Simulation summary

r2SCAN+rVV10 predicts that Y8C6I9 (space group C2/m) has a volume of 26.5 Å³ per atom.
In experiments on Pt3In (Pm-3m), the volume is 15.86 Å³/atom (diffraction). DFT (r2SCAN) gives L12 Pt3In (space group Pm-3m) a volume of 16.2 Å³ per atom.
r2SCAN+rVV10 gives NaCu3TiSe4 (space group P-43m) a volume of 22.0 Å³ per atom.
HSE06+D3 gives InSCl (space group Pmmn) a volume of 23.1 Å³ per atom.
r2SCAN+rVV10 gives Cs2GeTe3 (space group C2/m) a volume of 44.0 Å³ per atom.
r2SCAN+rVV10 gives In4Sn (space group R-3m) a volume of 26.0 Å³ per atom.
DFT (r2SCAN) gives ordered Zr0.5Ti0.5 (space group P-6m2) a volume of 20.5 Å³ per atom.
In the lab, USb2O6 (C2/m) shows a volume of 14.96 Å³/atom (diffraction). r2SCAN+rVV10 gives USb2O6 (space group P-3m1) a volume of 13.1 Å³ per atom.
DFT (r2SCAN) gives Fe2Co2BeB4 (space group Immm) a volume of 8.2 Å³ per atom.
As measured, PbI2 (R-3m) has a volume of 41.84 Å³/atom (diffraction). rev-vdW-DF2 gives 6R-PbI2 (space group R-3m) a volume of 47.1 Å³ per atom.
DFT (r2SCAN) gives ScNbTc4 (space group F-43m) a volume of 16.3 Å³ per atom.
DFT (r2SCAN) gives LiAgZnS2 (space group P3m1) a volume of 17.6 Å³ per atom.
DFT (r2SCAN) gives Li2Mg2In (space group P4/mbm) a volume of 20.0 Å³ per atom.
DFT (r2SCAN) predicts that MgRhH2 (space group P4/mmm) has a volume of 9.2 Å³ per atom.
DFT (r2SCAN) predicts that Zn2NiGeO5 (space group Cm) has a volume of 10.2 Å³ per atom.
BEEF-vdW predicts that LiSi2N3 (space group Cmc21) has a volume of 9.8 Å³ per atom.
r2SCAN+rVV10 predicts that Rb2Hg3Sn2F12 (space group C2/m) has a volume of 17.1 Å³ per atom.
r2SCAN+rVV10 predicts that SiOF2 (space group Cmcm) has a volume of 12.8 Å³ per atom.
rev-vdW-DF2 gives Ti3Sn4Ge2F24 (space group P21/c) a volume of 14.9 Å³ per atom.
r2SCAN+rVV10 gives LiSbTeO6 (space group P312) a volume of 11.9 Å³ per atom.
DFT (r2SCAN) predicts that BeAl3ZrO3(BO3)3 (space group R32) has a volume of 8.9 Å³ per atom.
DFT (PBEsol) gives MgZr2CF4 (space group P-3m1) a volume of 13.7 Å³ per atom.
As measured, LiAuSn (P63/mmc) has a volume of 19.01 Å³/atom (diffraction). DFT (r2SCAN) gives LiAuSn (space group Pnma) a volume of 19.2 Å³ per atom.
DFT (r2SCAN) predicts that UHf2C3 (space group Immm) has a volume of 13.5 Å³ per atom.